* NiSi (P63/mmc): GFN1-xTB (tight binding) mean atomic volume 14.2 Å3/atom; vs observed: NiSi (Pnma): volume 12.10 Å³/atom (diffraction)
* monoclinic WSTe (Cm, No. 8), under uniaxial strain of -2.4% in the [100] direction, other dimensions fixed: PBE+D3(BJ) (remark: doubtful) m$_{e}$* 0.52 m₀